| Compound | Space group | System | Functional | Remark | Result | experiment |
|---|---|---|---|---|---|---|
| rock-salt TiN | Fm-3m | - | CHGNet 0.3.0 (machine-learned potential) | - | atomic volume 9.6 Å3/atom | volume 9.49 Å³/atom (diffraction) |
| BiTeCl | - | sheet, +0.8% uniaxial strain along a shortest lattice vector | HSE06+D3(BJ) | - | computed E$_{g}$ (direct) 2.480 eV | - |
| In$_{2}$Ga$_{3}$AlN$_{6}$ | No. 6 | - | PET-OMat-S (machine-learned potential) | - | incompressibility 148 GPa | - |
| LiH4GaO4 | P2/m | - | GGA-PBE | doubtful: it includes the strain energy of another functional's geometry | formation energy from the elements -1.32 eV atom⁻¹ | - |